## orthorhombic IrCo₂ [Immm], neutral point defect V(Co), biaxially strained by +4.5% in the (010) plane, cell of 24 atoms
r2SCAN results
density of electronic states g(E) within roughly 0.4 eV on either side of the Fermi level: 1.123 states/eV per atom
spin polarization around the Fermi energy: -4.97 %
total spin moment per cell: 2.849 μ_B
maximum site-projected spin moment: 2.061 μ_B

## Zr2CN [R-3m], (10-10) surface, 5.6 Å film
PBE results
density of electronic states g(E) within roughly 0.2 eV on either side of the Fermi level: 0.590 states/eV per atom

## monoclinic SiO₂ [C2], neutral point defect V(O) (site 3 of 5), O-rich case, periodic cell with 24 atoms
PBE results
remark: doubtful
defect formation enthalpy ΔH_f: 5.51 eV

## monoclinic HfTiSi₂ [P2₁/m], (010) surface plane, thickness t = 3.7 Å
r2SCAN results
density of electronic states g(E) within roughly 0.2 eV on either side of the Fermi level: 0.585 states/eV per atom

## monoclinic TiSnO₄ [P2₁/c]
PBE results
electron band mass: 1.51 m0

## orthorhombic GeS, sheet, thickness of 3 layers
HSE06@PBE results
CBM depth below vacuum: 3.31 eV
measured: GeS (Pnma): electron affinity 4.11 eV (photoemission ionisation energy minus band gap)

## monoclinic Sc₂TaNbO₈ [P2]
RPBE results
formation energy referenced to the P2/c phases of ScNbO₄ and ScTaO₄: -0.084 meV atom⁻¹

## orthorhombic Ga₂Al₂AsP₃ [Fmm2]
GFN1-xTB (tight binding) results
Voigt–Reuss–Hill shear modulus: 35.02 GPa
polycrystalline Young's modulus (Hill): 88.33 GPa
formation energy referenced to the P4̄m2 phases of GaAlAs₂ and GaAlP₂: -20.66 meV atom⁻¹
Poisson's ratio (Voigt–Reuss–Hill average): 0.261
H_V (empirical estimate): 5.288 GPa
polycrystalline longitudinal elastic wave velocity v_l: 5.639 km/s

## B1 ScN
PBEsol results
atomic volume: 11.2 A^3/atom
measured: volume 10.94 Å³/atom (diffraction)

## orthorhombic Ca₃Au [Pnma]
rev-vdW-DF2 results
density of electronic states g(E) within roughly 0.4 eV on either side of the Fermi level: 0.858 states/eV per atom

## rhombohedral BiSb [R3m], (112̄0) surface plane, thickness t = 8.9 Å
PBEsol results
CBM depth below vacuum: 4.24 eV

## A15 Mo₃Ga [Pm3̄n], neutral point defect Ga(Mo), Ga-rich case, periodic cell with 32 atoms
WC results
remark: doubtful: it includes the strain energy of another functional's geometry
defect formation enthalpy ΔH_f: 1.10 eV

## 1T-Nb₂CS₂
PBE+D3(BJ) results
atomic volume: 15.4 A^3/atom
measured: volume 15.82 Å³/atom (diffraction)

## TiGeC2 [P63mc]
LDA results
unit-cell edge length a: 3.238 Å
cell parameter along the c axis: 10.78 Å

## delafossite LaCuO₂, (101̄0) surface plane, thickness t = 6.7 Å
PBE results
mean distance to the closest neighbouring atom: 1.893 Å
vertical distance between the film's topmost and bottommost nuclei: 5.975 Å
minimum interatomic distance: 1.769 Å

## 3C-Ag, (111) surface plane, thickness t = 14.4 Å
AM05 results
density of electronic states g(E) within roughly 0.2 eV on either side of the Fermi level: 0.315 states/eV per atom

## orthorhombic TiWAl [Fmm2], (001) surface plane, thickness t = 14.0 Å
PET-OMat-S (machine-learned potential) results
surface energy σ: 2.08 J m-2

## FeCo2Ni2 [C2/m]
MACE-MPA-0 (machine-learned potential) results
remark: without LO-TO splitting
top zone-centre optical mode: 242 cm^-1

## Hf2TiGeO8 [P1]
PBE results
enthalpy of formation: -2.92 eV/atom

## hcp Co, (0001) surface plane, thickness t = 10.1 Å
PBE results
magnetic moment per atom: 1.62 Bohr magnetons per atom

## trigonal Hf₂SSe₂Te [P3m1]
PBE+D3(BJ) results
density of electronic states g(E) within roughly 0.4 eV on either side of the Fermi level: 0.465 states/eV per atom

## rhombohedral BiInAsSb [R3m], (112̄0) surface plane, thickness t = 6.2 Å
LDA results
remark: doubtful: it includes the strain energy of another functional's geometry
surface energy σ: 0.53 J m-2

## hexagonal ZrTi₂ [P6̄m2]
r2SCAN results
atomic volume: 18.9 A^3/atom

## delafossite CuScO2 [R-3m], (10-10) surface, 3.7 Å film
MACE-MPA-0 (machine-learned potential) results
surface energy σ: 1.81 J m-2

## PtNi3Al4 [Cmmm]
MACE-MPA-0 (machine-learned potential) results
lowest optical-branch frequency at the BZ center (negative for an imaginary mode): 92.45 cm^-1

## rhombohedral Al₅P₄As [R3m], neutral point defect V(Al) (site 3 of 5), 30-atom supercell, elemental reference states
LDA results
defect formation enthalpy ΔH_f: 5.14 eV

## TiVS4 [P2/m], sheet, 1 layer
PBE+D3(BJ) results
energy of cleavage: 0.58 J m-2

## rhombohedral Sb, (112̄0) surface plane, thickness t = 6.6 Å
PET-OMAD-S (machine-learned potential) results
surface energy σ: 0.57 J m-2

## trigonal In₆N₅P [P3m1]
LDA+SOC results
density of electronic states g(E) within roughly 0.4 eV on either side of the Fermi level: 0.071 states/eV per atom

## monoclinic BaTeO₃ [P2₁/m]
HSE06@PBE results
calculated minimum direct band gap: 3.885 eV
measured: smallest direct gap 3.8 eV (powder, diffuse reflectance)

## ZrTiN2 [Pmmn], (010) surface, 6.7 Å film
optB86b-vdW results
workfunction: 2.78 eV

## HfO2, (001) film, about 8 Å thick
PBE results
calculated minimum direct band gap: 3.227 eV